Simulation summary

Within r²SCAN, O3-NaRhO2 is found to have a D_calc of 6.10 g/cm³ and a cohesive energy of the solid of 4.40 eV/atom.
As measured, Co1 Ni1 (alloy, Fm-3m) has a saturation moment per atom of 1.235 μB (magnetic induction). Co1 Ni1 (space group P-3m1) was studied in GGA-PBEsol, where its magnetization M equals 1.12 μB/atom.
Within r²SCAN, the Rh2 Sb3 Y3(102) surface (space group P2_1/m) (remark: perhaps lowered by a distortion) is found to have a surface energy of 1.12 J/m².
Ge1 Se1 Tl1 (space group R-3m) was studied in r2SCAN+rVV10, where its average volume per atom equals 28.1 Å³ per atom.